With DFT-r2SCAN, we obtain for the tetragonal Pd₈In (110) surface (I4/mmm, #139) (d_slab = 11.8 Å) a work function Φ of 4.9 eV. Calculations on tetragonal Sc₂FeRuCo₄C₂ (I4/mmm, #139) with DFT-r2SCAN yield a Poisson's ratio (Voigt–Reuss–Hill average) of 0.309, a speed of sound (longitudinal, polycrystalline) of 6.612 km s⁻¹, a polycrystalline shear wave velocity of 3.475 km s⁻¹ and a Debye temperature Θ_D from the average sound velocity of 511.1 K. With HSE12, we obtain for a two-dimensional structure of trigonal PbClI (P3m1, #156) (3-layer-thick film) a calculated direct band gap of 3.772 eV. With DFT-PBEsol, we obtain for a neutral vacancy on the In sublattice (12-fold site) in tetragonal CaPdIn₅ (P4/mmm, #123) (28-atom host supercell, chemical potentials taken from the elemental phases) a formation energy E_f of 1.0 eV. Calculations on a neutral N vacancy (next to 3 Nb and 3 Ta) in ZrTa2NbN4 (P-6m2) (32-atom cell, from the pure elements) with DFT-PBEsol yield a formation energy E_f of 3.2 eV. Calculations on rhombohedral Sr₂MgRhO₆ (R3̄, #148) with DFT-HSE06 (remark: not the ground state) yield an electronic density of states near the Fermi level (within about 0.4 eV) of 0.023 states/eV per atom, a near-E_F spin polarization of -98.60 % and a largest atomic spin magnetic moment of 1.461 μB. Calculations on the (100) surface of CdZn2SSe2 (I-4m2) (10.0 Å film) with r2SCAN+D4 yield a surface energy γ of 0.5 J/m². With DFT (LDA), we obtain for the (110) surface of L10 CoNi (P4/mmm) (3.4 Å film) an electronic density of states near the Fermi level (within about 0.2 eV) of 1.536 states/eV per atom, a near-E_F spin polarization of -76.58 % and a largest atomic spin magnetic moment of 1.782 μB. Calculations on a neutral vacancy on the Ag sublattice (site 1 of 2) in tetragonal Ag₂ZnCl₄ (I4̄, #82) (35-atom host supercell, chemical potentials taken from the elemental phases) with DFT-HSE06 (remark: doubtful: it includes the strain energy of another functional's geometry) yield a formation energy E_f of 2.3 eV. Calculations on the tetragonal LaRhAsF (100) surface (P4/nmm, #129) (d_slab = 12.0 Å) with DFT-r2SCAN yield an electronic density of states near the Fermi level (within about 0.2 eV) of 0.314 states/eV per atom. Calculations on substitutional Ca on the Zn site in kesterite Cu₂ZnGeS₄ (1 out of 5) with DFT (LDA) yield a calculated largest spacing between adjacent energy levels near the Fermi level of 0.628 eV and a calculated HOMO-LUMO gap of 0.628 eV. Experimentally, undoped Cu2ZnGeS4 (I-4) has a band gap of 2.11 eV (10 K, optical transmission). Calculations on hexagonal Ti₄AuC₂Sb (P6̄m2, #187) with DFT-HSE06 yield an electronic density of states near the Fermi level (within about 0.2 eV) of 0.425 states/eV per atom. With DFT-r2SCAN, we obtain for a (001) film of Pt3AgCu8 (about 13 Å thick ({111} on the underlying cubic axes), with Ni for the outermost Cu) (remark: doubtful) a largest atomic spin magnetic moment of 0.900 μB. Calculations on monoclinic CuAsO₄ (C2/c, #15) with LAK (remark: doubtful: it includes the strain energy of another functional's geometry) yield an E_f of -1.1 eV atom⁻¹. Calculations on neutral antisite Pt on the S sublattice (next to 3 Nb) in monoclinic PtNb₂S₄Se₂ (C2/m, #12) (27-atom host supercell, chemical potentials taken from the elemental phases) with DFT (LDA) (remark: doubtful: it includes the strain energy of another functional's geometry) yield a formation energy E_f of 2.4 eV. With r2SCAN+SOC, we obtain for a neutral Cu interstitial defect in monoclinic SnSi₇ (P2₁/m, #11) (silicon-rich, 32 atoms/cell) (remark: doubtful: it includes the strain energy of another functional's geometry) a formation energy E_f of 1.5 eV. With PET-OMat-S (machine-learned potential), we obtain for a neutral Bi-on-Sn antisite (site 1 of 2) in Pd12Sn3Bi (P4/mmm) (32-atom cell, from the pure elements) a formation energy E_f of 1.1 eV. Calculations on substitutional Fe on the Mn site in tetragonal La₂MnPt₄Si₃ (P4̄m2, #115) (1 out of 4) with BEEF-vdW (remark: not the ground state) yield an electronic density of states near the Fermi level (within about 0.4 eV) of 0.634 states/eV per atom, a near-E_F spin polarization of -8.55 %, a M_tot per cell of 14.6 μB and a largest atomic spin magnetic moment of 3.648 μB. Calculations on Al substituting for Mo (site 1 of 3) in Mo3VS3Se5 (P3m1) (1 in 9) with r2SCAN+rVV10 yield an a-axis lattice constant of 3.286 angstrom, a c-axis lattice parameter of 25.41 angstrom, a mean dopant-site bond length (CN = 6) of 2.501 angstrom and a relative change in volume per atom of 1.315 %. Calculations on monoclinic In₂SnBr₂I₂ (C2/m, #12) with DFT-PBEsol yield a polycrystalline shear wave velocity of 1.186 km s⁻¹ and a Debye temperature Θ_D from the average sound velocity of 120.0 K. Calculations on monoclinic Sn₂SSe₃ (Cm, #8) with DFT (LDA) (remark: doubtful: it includes the strain energy of another functional's geometry) yield an E_f of -0.4 eV atom⁻¹. With DFT-HSE06, we obtain for a neutral vacancy on the Nb sublattice in orthorhombic TaNb₂Mo₂Si₁₀ (Fmmm, #69) (45 atoms/cell) an electronic density of states near the Fermi level (within about 0.4 eV) of 0.276 states/eV per atom. With DFT-PBEsol, we obtain for the monoclinic NaHClBr (010) surface (Cm, #8) (d_slab = 4.4 Å) an EA of 2.2 eV. With HISS, we obtain for orthorhombic Cd₅S₃Te₂ (Imm2, #44) a calculated direct band gap of 1.433 eV and a hole effective mass (harmonic mean over directions) of 0.439 mₑ. Calculations on the trigonal Rh₂Ga₂Ge (101̄0) surface (P3̄m1, #164) (d_slab = 14.3 Å) with AM05 (remark: doubtful: it includes the strain energy of another functional's geometry) yield a surface energy γ of 1.6 J/m². With DFT-HSE06, we obtain for the trigonal CaAlSiH (112̄0) surface (P3m1, #156) (d_slab = 10.3 Å) a surface energy γ of 1.0 J/m². With HSEsol, we obtain for the rhombohedral NiAg₂Cu₄ (112̄0) surface (R3m, #160) (d_slab = 4.0 Å) a work function Φ of 4.4 eV. Calculations on substitutional Sb on the Sn site in monoclinic Pb₃SnS₄ (Pm, #6) (1 out of 4) with DFT-HSE06 yield a calculated largest spacing between adjacent energy levels near the Fermi level of 0.479 eV and a calculated HOMO-LUMO gap of 0.000 eV. Calculations on NbRhAs2 (Pnma) with DFT (LDA) (remark: doubtful: it includes the strain energy of another functional's geometry) yield an E_f of -0.6 eV atom⁻¹. Calculations on orthorhombic BIn₃Sb₂As₂ (Cmm2, #35) with DFT-PBEsol yield an electronic density of states near the Fermi level (within about 0.4 eV) of 0.164 states/eV per atom. Calculations on Ga substituting for Zn (next to 6 Ag and 4 Zn) in SrAg7Zn5 (C2) (1 in 10) with DFT-r2SCAN yield an a-axis lattice constant of 10.66 angstrom, a unit cell dimension b of 9.423 angstrom, a c-axis lattice parameter of 5.189 angstrom, a mean dopant-site bond length (CN = 10) of 2.806 angstrom and a relative change in volume per atom of 0.313 %. Calculations on Ga5N2PAs2 (R3m) with HSEsol yield a calculated bandgap energy of 0.0 eV.